{"formula": "anatase-type ZrO2", "sg": "I41/amd", "case": "-1.2% biaxial strain in the (110) plane", "xc": "rigid-ion Morse (force field)", "volume [Å^3/atom]": 14.1, "measured": "unstrained ZrO2 (P21/c): volume 11.72 Å³/atom (diffraction)"}
{"formula": "Sb₂S₂Se", "sg": "R-3m", "case": "(0001) in-plane biaxial strain of -2.25%", "xc": "rVV10", "average of the two in-plane principal stresses (tension taken as positive) [GPa]": -2.260}